First-principles data

Formula, Symmetry, System, Functional, Result, observed
MgTe, F-43m, at 3 GPa, SevenNet-0 (machine-learned potential), average volume per atom 31.9 Å3/atom, MgTe (P63mc) at ambient pressure: volume 33.00 Å³/atom (diffraction)
Zn2TiO4 (zinc orthotitanate), I4/mmm, -, HSE03, calculated E_g^dir 2.166 eV, "Zn2TiO4 (cubic inverse spinel, Fd-3m): optical gap 3.56 eV (direct Tauc plot, phase assigned within multiphase powder, diffuse reflectance Tauc plot)"